Compound, Space group, Case, Functional, Result, experimental value
YScN2, -, "slab cut parallel to the (100) plane, slab thickness ca. 8 Å, Miller indices {110} referred to the underlying cubic lattice", hybrid DFT (HSE06), computed band gap 0.8 eV, -
BiGaO3, "R3c, no. 161", "(11-20) face, 5.5 Å slab", r²SCAN+rVV10, electron affinity 2.6 eV, -
MgZnO2, "R-3m, no. 166", -, HSE06@PBE, computed band gap 4.5 eV, "MgZnO2 (alloy, P63mc): band gap 4.5 eV (film)"
AlInGa2SbAs3, Pm, -, revPBE+D3(BJ), formation energy -0.2 eV/atom, -